VOF2 (C2/c) by DFT (PBEsol) -> V/N 12.0 Å3/atom
CuSn2As3 (Cc) by PET-OMAD-S (machine-learned potential) -> V/N 25.3 Å3/atom
Sn$_3$Ni$_7$ (C2/m) by DFT (PBEsol) -> V/N 13.0 Å3/atom
SnAlAu$_2$Ba (P4/nmm) by TM -> V/N 23.7 Å3/atom
scheelite-type MoCaO$_4$ by HSE06 hybrid DFT -> V/N 13.1 Å3/atom [experiment: volume 12.98 Å³/atom (diffraction)]
VW$_2$HfO$_8$ (C222) by r2SCAN meta-GGA (remark: doubtful: a missing or small moment may come from starting with too little spin, or none) -> V/N 11.4 Å3/atom
Ba2Nb5O9 (P4/mmm), +2.25% biaxial strain in the (100) plane by SevenNet-l3i5 (machine-learned potential) -> V/N 14.3 Å3/atom [experiment: unstrained Ba2Nb5O9 (P4/mmm): volume 13.29 Å³/atom (diffraction)]
LaAuSbBi (Pmm2) by PET-OMAD-S (machine-learned potential) -> V/N 26.1 Å3/atom